Calculated properties

When VNO2F6 in Cmmm, orthorhombic (P = 1 GPa) is calculated with r²SCAN+D3(BJ)-ATM, the calculated smallest direct gap is 3.560 eV. We ran HSE06 on Rb2PtSe2 in Immm, orthorhombic and found that its calculated smallest direct gap is 2.665 eV. We ran HSE06 on spinel ZnGa2O4 (P = 1.5 GPa) and found that its calculated smallest direct gap is 4.610 eV. When ZnAs2 in I4_122, tetragonal is calculated with WC, the calculated smallest direct gap is 0.584 eV. As measured, ZnAs2 (monoclinic, P21/c) has a band gap of 1.05 eV (exciton optical spectroscopy). We ran r²SCAN+rVV10 on Cd3PbTe4 in Pmm2 (on the lattice of Cd3HgTe4) and found that its calculated smallest direct gap is 1.837 eV. When SrCu2O2 in I4_1/amd, tetragonal (+0.8% uniaxial deformation along [110]) is calculated with HSE06, the calculated smallest direct gap is 3.172 eV. As measured, SrCu2O2 (I41/amd) has a band gap of 3.2 eV (p-type). When Mg3Hg2Se5 in R3m, rhombohedral (in the Cd3Hg2Se5 lattice) is calculated with HSE12, the calculated smallest direct gap is 1.453 eV. When Rb4HCl2Br in P2/m, monoclinic is calculated with PBEsol+D3(BJ), the calculated smallest direct gap is 3.829 eV. When Sc2GaN3 in I4/mmm, tetragonal ((001)-plane biaxial strain: +2%) is calculated with ωB97X, the calculated smallest direct gap is 6.386 eV. We ran HSE06 on CsAlSeS in Ama2, orthorhombic and found that its calculated smallest direct gap is 3.976 eV. We ran QSGW on delafossite AgInO2 in R-3m, rhombohedral (+2.4% uniaxial deformation along [1-100]) and found that its calculated smallest direct gap is 3.376 eV. Measurements on unstrained AgInO2 (3-layer polytype, R-3m) find a smallest direct gap of 3.0 eV (powder, diffuse reflectance). When Sc2O2Se in P-3m1, trigonal (-3% uniaxial deformation along [0001]) is calculated with LC-ωPBE, the calculated smallest direct gap is 7.772 eV, the energy relative to the unstrained cell is 8.854 meV/atom and the uniaxial stress, positive in tension is -6.516 GPa. We ran HSE06+D3 on PdO2 in P-3m1, trigonal and found that its calculated smallest direct gap is 3.117 eV. We ran HSE06 on CdSc2SeTe3 in P1 and found that its calculated smallest direct gap is 2.544 eV and its hole mass (harmonic mean over directions) is 1.478 m_e. We ran HSEsol on Ga2Al3P3As2 in R3m and found that its calculated smallest direct gap is 2.158 eV. When Ca2CN2Cl2 in C2/m, monoclinic is calculated with HSE06, the calculated smallest direct gap is 6.147 eV.